Calculated properties

Crystal  Case  Theory  Atomic volume [Å³ per atom]  experimental value
ilmenite-type sodium bismuthate  under an applied pressure of 6 GPa  PBE  13.8  NaBiO3 (R-3) at ambient pressure: volume = 14.30 Å³/atom (diffraction)